First-principles data

When WMo3Te8 [P-6m2] (+3% uniaxial strain along [0001]) is calculated with rSCAN, the harmonic average of the effective mass of holes over crystal directions is 0.646 m_e.
We ran WC on CoPtPdNi [Cmmm] (+1.5% uniaxial strain along [001], other dimensions held) and found that its mean density of states in a window of roughly ±0.2 eV centred on E_F is 1.256 states/eV per atom, its spin polarization P close to the Fermi level is -64.04 % and its largest local magnetic moment (spin contribution) is 1.938 μB.
We ran r²SCAN on MgZnCd2O4 [Cmc21] (-3.6% biaxial strain in the (010) plane) and found that its average volume per atom is 14 Å^3/atom.
We ran PET-OMAD-S+D3(BJ) (machine-learned potential) on ScInN2 [R-3m] (+1% biaxial strain in the (0001) plane) and found that its elastic strain energy is 3.108 meV/atom and its mean biaxial stress (tension positive) is 4.212 GPa.
When Pb3Zr2SnO9 [No. 6] is calculated with rSCAN, the electron band mass is 0.39 m_e.
We ran PET-OMat-S+D3(BJ) (machine-learned potential) on HfZrSnS6 [No. 156] and found that its average volume per atom is 22 Å^3/atom.
When alpha′-Ag3In [Pm-3m] is calculated with GGA-PBE (remark: doubtful), the average Fermi velocity is 12.22 10⁵ m/s.
We ran SevenNet-l3i5 (machine-learned potential) on GaAl2Sb2As [No. 8] (remark: without LO-TO splitting) and found that its ω_max(Γ) is 325 cm^-1.
We ran GGA-PBEsol on γ-P3N5 [Imm2] (at 4 GPa) and found that its a-axis length is 2.609 angstrom, its cell parameter along the b axis is 12.76 angstrom, its c is 4.331 angstrom, its ρ is 3.754 g cm⁻³, its avg. NN distance r_NN is 1.662 angstrom and its shortest center-to-vertex distance in the P coordination polyhedron is 1.581 angstrom. Experiment gives P3N5 (Imm2) a = 2.617 Å (powder, synchrotron XRD, on the paper's own axes). Experiment gives P3N5 (γ, Imm2) at ambient pressure a density of 3.65 g/cm³.
We ran GGA-PBEsol on hexagonal cadmium telluride and found that its modulus of rigidity (Hill average) is 13.80 GPa, its Hill-averaged Young's modulus is 37.32 GPa, its single-crystal elastic constant C11 is 61.14 GPa, its single-crystal elastic constant C12 is 35.10 GPa and its single-crystal elastic constant C13 is 28.36 GPa. Experimentally, CdTe (F-43m) has a shear modulus of 14.2 GPa. Experimentally, CdTe (zincblende, F-43m) has a Young's modulus of 37 GPa.
When ZrMo2N3 [No. 182] ((11-20) plane strained biaxially by +1.2%) is calculated with DFT-LDA, the c is 5.773 angstrom, the ρ is 8.588 g cm⁻³, the avg. NN distance r_NN is 2.181 angstrom, the shortest center-to-vertex distance in the Mo coordination polyhedron is 2.161 angstrom, the maximum first-shell bond length around molybdenum is 2.242 angstrom and the lattice strain perpendicular to the (11-20) planes is -1.115 %.
We ran non-SCC DFTB (tight binding) on silicon carbide [No. 38] and found that its average volume per atom is 11 Å^3/atom. In the lab, SiC (R3m) shows a volume of 10.33 Å³/atom (diffraction).
When Sr2H2ClBr [P4mm] (-1.6% uniaxial strain along [100]) is calculated with PET-MAD-S 1.6+D3(BJ) (machine-learned potential), the elastic strain energy is 0.932 meV/atom and the σ (uniaxial, tension positive) is -0.909 GPa.
When TiNbO4 [I-4m2] (+1.2% biaxial strain in the (001) plane) is calculated with RPBE, the mean density of states in a window of roughly ±0.2 eV centred on E_F is 0.562 states/eV per atom, the spin polarization P close to the Fermi level is 72.75 % and the largest local magnetic moment (spin contribution) is 0.465 μB.
When cupric oxide [No. 186] is calculated with GGA-PBEsol, the Debye temperature (elastic) is 276.7 K. Measurements on CuO (C2/c) find a Debye temperature of 390 K (calorimetric, low-temperature heat capacity).
When manganese aluminum boride MAB phase is calculated with GGA-PBE, the net spin moment is 0.2 Bohr magnetons per atom.